Relaxed structures from a DFT study of Ba on Hf's site in HfSiO4 (I41/amd)

They can include metastable forms and reference structures, such as a clean host or a free molecule. Learned potentials proposed many of the starting structures, and made any amorphous part.

A periodic cell (BaHf15O64Si16, charge -2), relaxed in r2SCAN with forces of up to 0.23 eV/Å left:
96
Lattice="6.5812 -6.5812 5.9708 6.5812 6.5812 5.9708 -6.5812 -6.5812 5.9708" pbc="T T T"
O -1.238 -1.644 2.686
O 1.238 -1.643 2.686
Si 0 -1.645 3.732
Hf 3.292 1.647 3.729
O 3.269 -2.863 4.119
O 3.272 -0.429 4.121
O 0.001 -2.885 4.775
O 0.001 -0.408 4.778
Hf 0 -4.925 5.241
Si 3.159 -1.647 5.195
O -4.499 -4.935 5.621
O 4.501 -4.933 5.621
O 4.501 1.642 5.62
O -2.075 -4.924 5.652
O 2.077 -4.924 5.651
O 2.077 1.631 5.651
O 1.909 -1.646 6.207
O 4.22 -1.65 6.37
Si -3.301 -4.927 6.717
Si 3.301 -4.927 6.716
Hf -0.001 -1.646 6.729
Ba 6.586 -1.641 6.72
Si 3.302 1.634 6.716
Hf 6.583 4.938 6.704
O 6.586 -4.004 7.065
O 0.001 -3.722 7.117
O 6.582 0.718 7.062
O 6.579 -6.317 7.225
O 0 -6.146 7.156
O 6.581 3.03 7.231
O -3.302 -6.153 7.781
O 3.304 -6.152 7.782
O -3.291 -3.728 7.812
O 3.292 -3.728 7.813
O 3.294 0.434 7.811
O 3.305 2.858 7.782
Hf -3.305 -8.228 8.188
Hf 3.304 -8.228 8.19
Si 6.583 -5.067 8.238
Si 0 -4.92 8.214
Hf 3.298 -1.648 8.228
Si 6.582 1.777 8.239
O -1.235 -8.228 8.544
O 1.234 -8.228 8.544
O -1.22 -1.647 8.63
O 1.219 -1.647 8.629
O 5.242 -1.646 8.909
O 7.92 -1.646 8.91
O 5.364 -4.958 9.312
O 7.799 -4.959 9.314
O -1.237 -4.869 9.258
O 1.237 -4.869 9.257
O 5.364 1.664 9.312
O 7.799 1.664 9.313
Si 0 -8.227 9.608
Hf 3.288 -4.933 9.704
Si 0 -1.646 9.701
Hf 3.286 1.641 9.704
Hf 9.875 1.64 9.7
Si 6.581 -1.647 9.795
O 3.312 -9.444 10.089
O 3.31 -7.011 10.091
O 3.223 -2.883 10.146
O 9.94 -2.883 10.146
O 3.224 -0.409 10.145
O 9.941 -0.41 10.146
O -0.001 -9.566 10.495
O 0 -6.888 10.493
O -0.001 -2.866 10.773
O -0.001 -0.427 10.773
O 6.581 -2.882 10.858
O 6.58 -0.412 10.859
Hf 0.003 -11.511 11.18
Si 3.423 -8.228 11.165
Hf 0.003 -4.946 11.176
Hf 6.581 -4.949 11.213
Si 3.274 -1.646 11.189
Si 9.888 -1.647 11.189
O 4.506 -4.951 11.622
O 2.081 -4.938 11.592
O 4.674 -8.227 12.175
O 4.499 -1.646 12.247
O 8.664 -1.647 12.248
O 2.361 -8.232 12.34
O 2.075 -1.646 12.285
O 11.087 -1.647 12.285
Si 3.28 -4.948 12.687
Hf 6.581 -1.647 12.685
O 6.582 -6.152 13.089
O 6.582 -3.728 13.127
O 3.288 -6.148 13.782
O 3.278 -3.722 13.753
Hf 3.28 -8.228 14.197
Si 6.581 -4.953 14.185
O 5.345 -5.004 15.229
O 7.818 -5.003 15.228

A periodic cell (BaHf15O64Si16, atomic moments summing to 1.8 μB), relaxed in r2SCAN with forces of up to 0.13 eV/Å left:
96
Lattice="6.5812 -6.5812 5.9708 6.5812 6.5812 5.9708 -6.5812 -6.5812 5.9708" pbc="T T T"
O -1.221 -1.647 2.663
O 1.222 -1.647 2.664
Si 0 -1.646 3.731
Hf 3.294 1.649 3.728
O 3.276 -2.864 4.115
O 3.276 -0.428 4.115
O 0 -2.868 4.799
O 0 -0.425 4.8
Si 3.182 -1.646 5.171
Hf 0 -4.933 5.255
O -4.51 -4.928 5.623
O -2.08 -4.92 5.649
O 2.081 -4.92 5.647
O 4.511 -4.928 5.623
O 2.081 1.628 5.647
O 4.51 1.637 5.622
O 1.977 -1.645 6.248
O 4.26 -1.645 6.368
Si -3.304 -4.924 6.717
Si 3.305 -4.923 6.716
Hf 0 -1.645 6.716
Ba 6.584 -1.649 6.719
Si 3.304 1.631 6.716
Hf 6.583 4.936 6.716
O 0.001 -6.143 7.15
O 6.584 -3.97 7.065
O 0 -3.712 7.118
O 6.579 0.675 7.065
O 6.581 -6.25 7.187
O 6.582 2.958 7.186
O -3.307 -6.148 7.785
O 3.307 -6.146 7.785
O -3.298 -3.717 7.81
O 3.299 -3.717 7.81
O 3.3 0.425 7.81
O 3.308 2.854 7.785
Hf -3.296 -8.227 8.175
Hf 3.296 -8.227 8.179
Si 0 -4.918 8.205
Si 6.582 -5.046 8.264
Hf 3.272 -1.646 8.268
Si 6.582 1.753 8.262
O -1.233 -8.227 8.548
O 1.234 -8.227 8.547
O -1.211 -1.647 8.623
O 1.211 -1.646 8.622
O 5.263 -1.646 8.876
O 7.899 -1.646 8.876
O 5.363 -4.952 9.318
O 7.8 -4.953 9.32
O -1.228 -4.876 9.263
O 1.229 -4.875 9.262
O 5.363 1.659 9.318
O 7.8 1.659 9.318
Si 0.001 -8.227 9.6
Hf 3.287 -4.931 9.704
Si 0 -1.646 9.702
Hf 3.285 1.639 9.704
Hf 9.877 1.64 9.7
Si 6.581 -1.646 9.804
O 3.307 -9.446 10.084
O 3.306 -7.008 10.085
O 3.229 -2.874 10.14
O 9.934 -2.874 10.14
O 3.23 -0.418 10.14
O 9.934 -0.418 10.14
O 0 -9.545 10.528
O 0.001 -6.91 10.528
O -0.001 -2.858 10.781
O -0.001 -0.435 10.781
O 6.582 -2.88 10.855
O 6.581 -0.413 10.856
Hf 0.002 -11.537 11.137
Si 3.4 -8.227 11.14
Hf 0.002 -4.918 11.137
Hf 6.58 -4.941 11.226
Si 3.272 -1.646 11.199
Si 9.891 -1.646 11.199
O 4.501 -4.953 11.619
O 2.071 -4.945 11.595
O 4.604 -8.226 12.218
O 2.322 -8.23 12.337
O 2.066 -1.646 12.285
O 4.498 -1.646 12.253
O 8.666 -1.646 12.254
O 11.097 -1.647 12.286
Si 3.277 -4.95 12.688
Hf 6.58 -1.647 12.686
O 6.582 -6.161 13.088
O 6.582 -3.731 13.121
O 3.282 -6.157 13.78
O 3.274 -3.727 13.756
Hf 3.308 -8.227 14.235
Si 6.581 -4.956 14.176
O 5.354 -4.999 15.234
O 7.81 -4.998 15.234

A periodic cell (BaHf15O64Si16, charge +2), relaxed in r2SCAN with forces of up to 0.20 eV/Å left:
96
Lattice="6.5812 -6.5812 5.9708 6.5812 6.5812 5.9708 -6.5812 -6.5812 5.9708" pbc="T T T"
O -1.183 -1.729 2.596
O 1.245 -1.694 2.736
Si -0.032 -1.67 3.738
Hf 3.303 1.637 3.752
O 3.197 -0.41 4.106
O 3.348 -2.828 4.162
O -0.177 -2.878 4.824
O -0.186 -0.442 4.789
Si 3.042 -1.605 5.18
Hf 0.015 -4.944 5.257
O -4.462 -4.98 5.599
O 2.105 -4.833 5.633
O -2.056 -4.891 5.653
O 4.572 -4.839 5.656
O 2.087 1.641 5.675
O 4.527 1.596 5.65
O 1.747 -1.74 6.114
O 4.024 -1.343 6.426
Si -3.281 -4.904 6.724
Si 3.326 -4.844 6.705
Hf -0.179 -1.662 6.696
Si 3.312 1.641 6.74
Hf 6.628 4.871 6.737
Ba 6.23 -1.899 6.759
O 6.62 0.543 7.049
O 0.07 -6.152 7.141
O 6.934 -4.072 7.058
O 6.534 -6.313 7.216
O -0.083 -3.719 7.17
O 6.611 2.875 7.152
O 3.315 -6.088 7.734
O -3.258 -6.12 7.804
O -3.348 -3.678 7.805
O 3.335 -3.627 7.801
O 3.364 2.885 7.78
O 3.223 0.478 7.884
Hf 3.373 -8.186 8.097
Hf -3.255 -8.2 8.242
Si 0.02 -4.953 8.227
Si 6.597 1.649 8.229
Si 6.646 -5.097 8.275
Hf 3.201 -1.575 8.362
O 1.327 -8.331 8.483
O -1.251 -1.657 8.635
O 1.165 -1.661 8.586
O -1.132 -8.104 8.711
O 7.847 -1.66 8.781
O 5.204 -1.599 8.968
O 1.256 -4.889 9.28
O 5.398 -4.837 9.265
O 5.375 1.597 9.297
O 7.803 1.667 9.317
O -1.16 -5.057 9.355
O 7.819 -5.063 9.38
Si 0.178 -8.429 9.578
Hf 3.328 -4.864 9.678
Si -0.013 -1.684 9.691
Hf 3.306 1.676 9.711
Hf 9.884 1.681 9.704
Si 6.589 -1.639 9.802
O 3.508 -6.937 9.934
O 3.254 -9.402 10.074
O 9.947 -2.865 10.144
O 9.934 -0.396 10.145
O 3.212 -2.834 10.187
O 3.218 -0.393 10.202
O 0.092 -9.678 10.534
O 0.686 -7.151 10.674
O 0.006 -2.893 10.776
O 0.038 -0.501 10.793
O 6.628 -2.873 10.86
O 6.637 -0.413 10.856
Si 3.272 -8.098 10.995
Hf 0.043 -11.651 11.142
Hf 0.049 -4.881 11.216
Hf 6.585 -4.943 11.227
Si 9.922 -1.63 11.194
Si 3.305 -1.623 11.264
O 1.73 -7.679 11.596
O 2.102 -4.893 11.594
O 4.513 -4.93 11.611
O 8.703 -1.624 12.235
O 11.144 -1.634 12.25
O 4.16 -8.191 12.328
O 4.541 -1.627 12.318
O 2.104 -1.64 12.356
Si 3.299 -4.927 12.699
Hf 6.631 -1.644 12.677
O 6.544 -6.188 13.068
O 6.557 -3.734 13.152
O 3.214 -6.156 13.77
O 3.338 -3.714 13.792
Si 6.567 -4.994 14.173
Hf 3.276 -8.196 14.326
O 5.354 -5.074 15.245
O 7.809 -5.045 15.225

A periodic cell (BaHf15O64Si16, charge -1, atomic moments summing to 0.9 μB), relaxed in r2SCAN with forces of up to 0.20 eV/Å left:
96
Lattice="6.5812 -6.5812 5.9708 6.5812 6.5812 5.9708 -6.5812 -6.5812 5.9708" pbc="T T T"
O -1.229 -1.652 2.673
O 1.23 -1.651 2.673
Si 0.001 -1.652 3.73
Hf 3.293 1.643 3.727
O 3.276 -2.868 4.119
O 3.272 -0.432 4.113
O 0.001 -2.881 4.788
O 0.001 -0.424 4.789
Hf -0.001 -4.934 5.246
Si 3.172 -1.646 5.18
O -4.501 -4.939 5.619
O -2.076 -4.927 5.649
O 2.081 -4.927 5.645
O 4.509 -4.933 5.622
O 2.076 1.625 5.648
O 4.502 1.639 5.617
O 1.946 -1.655 6.228
O 4.242 -1.627 6.366
Si -3.301 -4.932 6.716
Si 3.305 -4.928 6.714
Ba 6.587 -1.655 6.716
Hf 0 -1.649 6.719
Si 3.301 1.629 6.714
Hf 6.583 4.931 6.707
O 6.605 -3.994 7.065
O 0.001 -3.721 7.116
O 6.557 0.692 7.064
O 6.577 -6.292 7.201
O 0.002 -6.149 7.15
O 6.586 2.99 7.203
O -3.304 -6.157 7.781
O 3.305 -6.152 7.782
O -3.291 -3.731 7.812
O 3.299 -3.724 7.807
O 3.293 0.429 7.811
O 3.305 2.853 7.781
Hf -3.299 -8.233 8.182
Hf 3.3 -8.231 8.184
Si 6.587 -5.064 8.247
Si 0.001 -4.924 8.207
Hf 3.285 -1.648 8.247
Si 6.577 1.761 8.247
O -1.234 -8.232 8.544
O 1.235 -8.233 8.543
O -1.214 -1.653 8.624
O 1.214 -1.651 8.623
O 7.911 -1.651 8.892
O 5.253 -1.649 8.89
O 5.366 -4.962 9.311
O 7.801 -4.967 9.317
O -1.231 -4.877 9.259
O 1.234 -4.876 9.258
O 5.362 1.662 9.315
O 7.798 1.656 9.311
Si 0.001 -8.232 9.601
Hf 3.289 -4.939 9.702
Si 0 -1.651 9.7
Hf 3.286 1.635 9.702
Hf 9.877 1.636 9.697
Si 6.581 -1.652 9.797
O 3.312 -9.452 10.083
O 3.307 -7.016 10.088
O 3.226 -2.884 10.141
O 9.936 -2.881 10.14
O 3.228 -0.421 10.14
O 9.938 -0.419 10.142
O 0.002 -9.561 10.508
O -0.001 -6.903 10.506
O -0.001 -2.866 10.775
O 0 -0.436 10.774
O 6.582 -2.886 10.855
O 6.581 -0.418 10.856
Si 3.411 -8.237 11.149
Hf 0.006 -11.528 11.157
Hf 6.579 -4.952 11.216
Hf -0.001 -4.936 11.157
Si 3.273 -1.653 11.193
Si 9.89 -1.65 11.194
O 2.073 -4.95 11.594
O 4.502 -4.957 11.618
O 4.637 -8.229 12.197
O 4.498 -1.653 12.249
O 8.665 -1.65 12.25
O 2.341 -8.257 12.336
O 2.071 -1.652 12.284
O 11.092 -1.652 12.285
Si 3.278 -4.956 12.686
Hf 6.58 -1.653 12.686
O 6.582 -6.161 13.088
O 6.581 -3.736 13.122
O 3.282 -6.161 13.777
O 3.275 -3.731 13.753
Hf 3.296 -8.236 14.214
Si 6.58 -4.96 14.181
O 5.348 -5.008 15.231
O 7.814 -5.006 15.231

A periodic cell (BaHf15O64Si16, charge +1, atomic moments summing to 0.9 μB), relaxed in r2SCAN with forces of up to 0.22 eV/Å left:
96
Lattice="6.5812 -6.5812 5.9708 6.5812 6.5812 5.9708 -6.5812 -6.5812 5.9708" pbc="T T T"
O -1.184 -1.729 2.592
O 1.241 -1.693 2.743
Si -0.041 -1.676 3.739
Hf 3.305 1.634 3.756
O 3.204 -0.414 4.107
O 3.339 -2.83 4.152
O -0.202 -2.879 4.822
O -0.193 -0.441 4.786
Hf 0.004 -4.939 5.248
Si 3.038 -1.611 5.184
O -4.465 -4.961 5.599
O 2.099 -4.833 5.633
O 4.529 1.594 5.647
O -2.06 -4.904 5.653
O 4.562 -4.845 5.652
O 2.09 1.628 5.676
O 1.73 -1.729 6.095
O 4.021 -1.39 6.424
Si -3.285 -4.904 6.722
Si 3.321 -4.849 6.706
Hf -0.171 -1.665 6.693
Si 3.316 1.633 6.742
Hf 6.626 4.882 6.734
Ba 6.261 -1.867 6.765
O 6.628 0.567 7.047
O 0.069 -6.15 7.142
O 6.901 -4.07 7.069
O 6.541 -6.312 7.217
O -0.089 -3.72 7.169
O 6.611 2.893 7.151
O 3.31 -6.095 7.73
O -3.265 -6.12 7.805
O -3.346 -3.681 7.808
O 3.327 -3.64 7.808
O 3.359 2.88 7.777
O 3.243 0.472 7.885
Hf 3.376 -8.195 8.095
Hf -3.262 -8.203 8.242
Si 0.02 -4.951 8.227
Si 6.596 1.664 8.227
Si 6.641 -5.098 8.278
Hf 3.228 -1.577 8.361
O 1.324 -8.334 8.482
O -1.246 -1.654 8.639
O 1.174 -1.657 8.584
O -1.132 -8.095 8.706
O 7.862 -1.66 8.795
O 5.211 -1.621 8.975
O 1.255 -4.885 9.279
O 5.396 -4.846 9.275
O 5.374 1.601 9.295
O 7.802 1.679 9.316
O -1.16 -5.056 9.355
O 7.819 -5.061 9.38
Si 0.174 -8.426 9.579
Hf 3.326 -4.862 9.678
Si -0.002 -1.674 9.69
Hf 3.298 1.663 9.711
Hf 9.883 1.683 9.705
Si 6.59 -1.643 9.802
O 3.522 -6.938 9.926
O 3.258 -9.402 10.07
O 9.952 -2.868 10.148
O 9.936 -0.398 10.149
O 3.209 -2.841 10.193
O 3.214 -0.398 10.204
O 0.061 -9.67 10.532
O 0.698 -7.14 10.66
O 0.011 -2.884 10.774
O 0.036 -0.491 10.793
O 6.637 -2.876 10.865
O 6.641 -0.414 10.858
Si 3.28 -8.097 10.99
Hf 0.047 -11.634 11.144
Hf 0.055 -4.87 11.224
Hf 6.583 -4.947 11.23
Si 9.923 -1.632 11.197
Si 3.303 -1.624 11.263
O 1.748 -7.668 11.585
O 2.106 -4.897 11.592
O 4.514 -4.933 11.615
O 8.703 -1.627 12.237
O 4.16 -8.193 12.327
O 4.54 -1.63 12.318
O 11.145 -1.637 12.25
O 2.106 -1.64 12.361
Si 3.299 -4.93 12.699
Hf 6.632 -1.644 12.674
O 6.541 -6.186 13.068
O 6.559 -3.736 13.154
O 3.214 -6.159 13.771
O 3.336 -3.716 13.79
Si 6.57 -4.995 14.179
Hf 3.278 -8.198 14.328
O 5.348 -5.072 15.241
O 7.808 -5.047 15.228

A periodic cell (BaHf15O64Si16, net moment 2 μB), relaxed in HSE06 with forces of up to 0.11 eV/Å left:
96
Lattice="6.5812 -6.5812 5.9708 6.5812 6.5812 5.9708 -6.5812 -6.5812 5.9708" pbc="T T T"
O -1.214 -1.647 2.663
O 1.215 -1.647 2.663
Si 0 -1.646 3.731
Hf 3.295 1.649 3.731
O 3.279 -2.859 4.118
O 3.279 -0.433 4.118
O 0 -2.861 4.799
O 0 -0.432 4.799
Si 3.191 -1.646 5.171
Hf 0.001 -4.934 5.257
O -4.506 -4.924 5.624
O -2.086 -4.919 5.65
O 2.087 -4.919 5.65
O 4.507 -4.924 5.625
O 2.087 1.627 5.65
O 4.507 1.631 5.624
O 2 -1.646 6.256
O 4.28 -1.645 6.363
Si -3.306 -4.922 6.717
Si 3.306 -4.922 6.716
Hf 0 -1.646 6.713
Ba 6.578 -1.646 6.712
Si 3.306 1.629 6.716
Hf 6.582 4.936 6.719
O 0 -6.136 7.15
O 6.582 -3.948 7.07
O 0 -3.716 7.118
O 6.581 0.655 7.07
O 6.581 -6.228 7.177
O 6.582 2.935 7.176
O -3.308 -6.141 7.783
O 3.309 -6.141 7.783
O -3.303 -3.721 7.809
O 3.304 -3.721 7.808
O 3.305 0.428 7.809
O 3.309 2.849 7.783
Hf -3.293 -8.227 8.177
Hf 3.293 -8.227 8.176
Si 0 -4.916 8.202
Si 6.582 -5.036 8.261
Hf 3.272 -1.646 8.269
Si 6.582 1.744 8.261
O -1.227 -8.228 8.552
O 1.228 -8.228 8.553
O -1.205 -1.647 8.624
O 1.206 -1.647 8.624
O 5.271 -1.646 8.869
O 7.892 -1.646 8.869
O -1.222 -4.874 9.259
O 1.223 -4.874 9.259
O 5.369 -4.948 9.315
O 7.794 -4.949 9.316
O 5.369 1.657 9.315
O 7.794 1.656 9.315
Si 0 -8.228 9.607
Hf 3.286 -4.932 9.702
Si 0 -1.647 9.702
Hf 3.286 1.64 9.702
Hf 9.877 1.64 9.702
Si 6.582 -1.646 9.797
O 3.304 -9.44 10.089
O 3.303 -7.015 10.089
O 3.228 -2.868 10.144
O 9.935 -2.868 10.144
O 3.229 -0.424 10.144
O 9.935 -0.424 10.144
O 0 -9.539 10.534
O 0 -6.917 10.534
O 0 -2.852 10.78
O 0 -0.441 10.78
O 6.582 -2.873 10.851
O 6.581 -0.419 10.851
Hf 0.001 -11.537 11.134
Si 3.39 -8.227 11.142
Hf 0.001 -4.919 11.134
Hf 6.582 -4.94 11.228
Si 3.27 -1.646 11.201
Si 9.893 -1.646 11.201
O 2.075 -4.95 11.595
O 4.495 -4.955 11.62
O 4.582 -8.227 12.227
O 2.301 -8.228 12.333
O 2.07 -1.646 12.286
O 4.49 -1.646 12.254
O 8.673 -1.646 12.254
O 11.093 -1.646 12.286
Si 3.276 -4.952 12.687
Hf 6.582 -1.647 12.688
O 6.582 -6.158 13.088
O 6.582 -3.737 13.12
O 3.277 -6.153 13.779
O 3.273 -3.733 13.754
Hf 3.31 -8.227 14.24
Si 6.582 -4.958 14.173
O 5.359 -5 15.23
O 7.804 -4.999 15.23

A periodic cell (BaHf15O64Si16, charge -1, net moment 1 μB), relaxed in HSE06 with forces of up to 0.28 eV/Å left:
96
Lattice="6.5812 -6.5812 5.9708 6.5812 6.5812 5.9708 -6.5812 -6.5812 5.9708" pbc="T T T"
O -1.235 -1.653 2.693
O 1.236 -1.65 2.693
Si 0 -1.652 3.729
Hf 3.294 1.644 3.727
O 3.293 -2.865 4.122
O 3.285 -0.438 4.117
O 0.002 -2.862 4.807
O -0.001 -0.441 4.807
Hf 0.001 -4.935 5.244
Si 3.192 -1.65 5.17
O -4.492 -4.943 5.618
O 2.085 -4.925 5.649
O 4.5 -4.937 5.624
O 4.492 1.639 5.619
O -2.08 -4.924 5.652
O 2.081 1.62 5.652
O 1.999 -1.655 6.251
O 4.274 -1.632 6.363
Si -3.3 -4.929 6.715
Si 3.304 -4.927 6.715
Hf 0 -1.652 6.712
Ba 6.587 -1.661 6.7
Si 3.3 1.626 6.716
Hf 6.582 4.93 6.7
O 0.002 -6.14 7.15
O 6.604 -3.989 7.073
O 0.001 -3.722 7.12
O 6.559 0.687 7.072
O 6.573 -6.306 7.215
O 6.591 3.003 7.214
O -3.303 -6.148 7.779
O 3.303 -6.145 7.782
O -3.301 -3.729 7.807
O 3.307 -3.723 7.801
O 3.302 0.426 7.808
O 3.303 2.845 7.779
Hf -3.297 -8.233 8.175
Hf 3.298 -8.232 8.176
Si 6.584 -5.064 8.232
Si 0.001 -4.922 8.211
Si 6.58 1.762 8.232
Hf 3.28 -1.65 8.265
O -1.227 -8.232 8.544
O 1.228 -8.233 8.543
O -1.208 -1.651 8.619
O 1.209 -1.65 8.619
O 5.267 -1.653 8.867
O 7.896 -1.65 8.868
O 5.372 -4.97 9.31
O 7.791 -4.981 9.315
O -1.231 -4.873 9.254
O 1.234 -4.87 9.252
O 5.372 1.678 9.315
O 7.792 1.667 9.309
Si 0.001 -8.232 9.606
Hf 3.287 -4.937 9.698
Si 0 -1.651 9.697
Hf 3.288 1.635 9.699
Hf 9.876 1.634 9.699
Si 6.582 -1.652 9.786
O 3.298 -9.446 10.088
O 3.289 -7.018 10.093
O 3.232 -2.873 10.141
O 9.929 -2.872 10.14
O 3.235 -0.431 10.139
O 9.933 -0.429 10.14
O -0.001 -9.562 10.498
O 0.002 -6.903 10.498
O -0.001 -2.862 10.766
O 6.582 -2.878 10.844
O 0.001 -0.439 10.765
O 6.58 -0.425 10.844
Si 3.391 -8.234 11.14
Hf 0.004 -11.523 11.178
Hf -0.003 -4.939 11.173
Hf 6.581 -4.949 11.215
Si 3.275 -1.652 11.197
Si 9.888 -1.651 11.197
O 4.497 -4.96 11.62
O 2.082 -4.948 11.595
O 4.583 -8.228 12.222
O 4.496 -1.652 12.246
O 8.668 -1.65 12.246
O 2.309 -8.253 12.333
O 2.08 -1.65 12.282
O 11.083 -1.652 12.282
Si 3.279 -4.958 12.687
Hf 6.582 -1.651 12.686
O 6.581 -6.162 13.091
O 6.581 -3.743 13.12
O 3.275 -6.161 13.773
O 3.28 -3.74 13.753
Hf 3.301 -8.236 14.236
Si 6.581 -4.961 14.181
O 5.349 -5.013 15.224
O 7.812 -5.011 15.226

A periodic cell (BaHf15O64Si16, charge -2), relaxed in HSE06:
96
Lattice="6.5812 -6.5812 5.9708 6.5812 6.5812 5.9708 -6.5812 -6.5812 5.9708" pbc="T T T"
O -1.232 -1.644 2.687
O 1.232 -1.644 2.686
Si 0 -1.646 3.731
Hf 3.295 1.647 3.731
O 3.271 -2.859 4.122
O 3.273 -0.434 4.123
O 0.001 -2.878 4.775
O 0 -0.414 4.776
Hf 0 -4.925 5.243
Si 3.168 -1.647 5.197
O -4.496 -4.935 5.624
O 4.497 -4.934 5.625
O 4.497 1.641 5.624
O -2.081 -4.924 5.653
O 2.082 -4.924 5.652
O 2.082 1.631 5.653
O 1.919 -1.645 6.203
O 4.233 -1.649 6.363
Si -3.3 -4.927 6.717
Si 3.301 -4.927 6.716
Hf 0 -1.646 6.731
Ba 6.584 -1.644 6.717
Si 3.301 1.634 6.716
Hf 6.581 4.936 6.702
O 6.584 -3.993 7.07
O 0.001 -3.726 7.121
O 6.582 0.704 7.069
O 6.58 -6.307 7.228
O 0.001 -6.141 7.156
O 6.582 3.018 7.232
O -3.303 -6.146 7.78
O 3.304 -6.146 7.78
O -3.293 -3.732 7.809
O 3.293 -3.731 7.809
O 3.294 0.438 7.808
O 3.304 2.853 7.78
Hf -3.302 -8.228 8.19
Hf 3.303 -8.228 8.19
Si 6.582 -5.059 8.236
Si 0 -4.921 8.213
Hf 3.296 -1.647 8.228
Si 6.582 1.768 8.236
O -1.228 -8.228 8.549
O 1.228 -8.228 8.549
O -1.215 -1.647 8.633
O 1.215 -1.646 8.633
O 5.249 -1.647 8.905
O 7.914 -1.646 8.906
O 5.369 -4.955 9.31
O 7.794 -4.956 9.311
O -1.23 -4.871 9.256
O 1.231 -4.871 9.256
O 5.37 1.662 9.31
O 7.794 1.662 9.311
Si 0 -8.228 9.613
Hf 3.288 -4.934 9.702
Si 0 -1.646 9.702
Hf 3.288 1.641 9.701
Hf 9.875 1.641 9.702
Si 6.581 -1.647 9.79
O 3.31 -9.44 10.093
O 3.308 -7.015 10.093
O 3.226 -2.877 10.148
O 9.937 -2.877 10.147
O 3.226 -0.415 10.147
O 9.938 -0.415 10.147
O 0 -9.559 10.499
O 0 -6.895 10.497
O 0 -2.861 10.771
O 0 -0.431 10.77
O 6.581 -2.874 10.854
O 6.581 -0.419 10.854
Hf 0 -11.512 11.176
Si 3.414 -8.228 11.168
Hf 0 -4.942 11.175
Hf 6.582 -4.949 11.214
Si 3.275 -1.646 11.19
Si 9.888 -1.646 11.19
O 4.5 -4.951 11.623
O 2.085 -4.939 11.595
O 4.663 -8.226 12.173
O 4.494 -1.646 12.247
O 8.668 -1.646 12.247
O 2.349 -8.231 12.334
O 2.08 -1.646 12.282
O 11.083 -1.646 12.282
Si 3.28 -4.948 12.687
Hf 6.581 -1.646 12.687
O 6.582 -6.148 13.093
O 6.582 -3.733 13.127
O 3.288 -6.143 13.779
O 3.277 -3.728 13.751
Hf 3.285 -8.228 14.199
Si 6.582 -4.952 14.184
O 5.351 -5.002 15.227
O 7.813 -5.002 15.227

A periodic cell (BaHf15O64Si16, charge -1, net moment 1 μB), relaxed in HSE06 with forces of up to 0.36 eV/Å left:
96
Lattice="6.5812 -6.5812 5.9708 6.5812 6.5812 5.9708 -6.5812 -6.5812 5.9708" pbc="T T T"
O -1.211 -1.636 2.651
O 1.213 -1.636 2.652
Si 0 -1.642 3.73
Hf 3.303 1.652 3.733
O 3.264 -2.853 4.117
O 3.264 -0.429 4.116
O 0.001 -2.878 4.765
O 0 -0.403 4.761
Hf 0 -4.927 5.247
Si 3.168 -1.64 5.195
O -4.511 -4.919 5.622
O -2.085 -4.921 5.647
O 2.087 -4.921 5.647
O 4.513 -4.918 5.622
O 4.507 1.633 5.628
O 2.085 1.635 5.653
O 1.922 -1.641 6.207
O 4.244 -1.636 6.358
Si -3.307 -4.922 6.712
Si 3.308 -4.922 6.712
Ba 6.592 -1.68 6.742
Hf 0 -1.65 6.729
Si 3.304 1.636 6.717
Hf 6.582 4.925 6.719
O 6.583 -3.977 7.062
O 0.001 -3.725 7.119
O 6.582 0.634 7.071
O 6.582 -6.22 7.189
O 0.001 -6.141 7.154
O 6.582 2.942 7.18
O -3.311 -6.142 7.778
O 3.312 -6.141 7.778
O -3.294 -3.725 7.806
O 3.296 -3.725 7.806
O 3.292 0.44 7.811
O 3.31 2.857 7.782
Hf -3.297 -8.222 8.186
Hf 3.299 -8.222 8.188
Si 0.001 -4.922 8.207
Hf 3.293 -1.642 8.233
Si 6.582 1.727 8.245
Si 6.582 -5.042 8.285
O -1.226 -8.225 8.556
O 1.227 -8.225 8.556
O -1.214 -1.649 8.634
O 1.214 -1.649 8.634
O 5.254 -1.654 8.9
O 7.91 -1.654 8.901
O -1.222 -4.883 9.264
O 1.224 -4.883 9.264
O 5.363 -4.93 9.317
O 7.801 -4.93 9.317
O 5.368 1.648 9.306
O 7.796 1.648 9.306
Si 0.001 -8.229 9.616
Hf 3.28 -4.93 9.705
Si 0 -1.655 9.702
Hf 3.294 1.646 9.702
Hf 9.87 1.645 9.7
Si 6.582 -1.646 9.796
O 3.319 -9.435 10.088
O 3.319 -7.01 10.086
O 3.22 -2.876 10.149
O 9.945 -2.875 10.149
O 3.224 -0.411 10.148
O 9.94 -0.411 10.147
O 0.001 -9.553 10.525
O 0.001 -6.924 10.547
O 0 -2.861 10.784
O 0 -0.443 10.78
O 6.581 -2.872 10.861
O 6.581 -0.415 10.855
Hf 0.002 -11.538 11.107
Si 3.413 -8.221 11.166
Hf 0.001 -4.938 11.157
Hf 6.581 -4.94 11.231
Si 3.271 -1.643 11.192
Si 9.892 -1.643 11.192
O 2.076 -4.948 11.599
O 4.498 -4.946 11.624
O 4.66 -8.222 12.177
O 2.337 -8.217 12.328
O 2.069 -1.641 12.282
O 4.49 -1.643 12.253
O 8.673 -1.643 12.253
O 11.094 -1.641 12.282
Si 3.279 -4.945 12.688
Hf 6.582 -1.641 12.685
O 6.582 -6.151 13.084
O 6.582 -3.73 13.128
O 3.29 -6.141 13.782
O 3.273 -3.724 13.753
Hf 3.287 -8.223 14.2
Si 6.582 -4.956 14.17
O 5.359 -5.003 15.226
O 7.806 -5.004 15.225
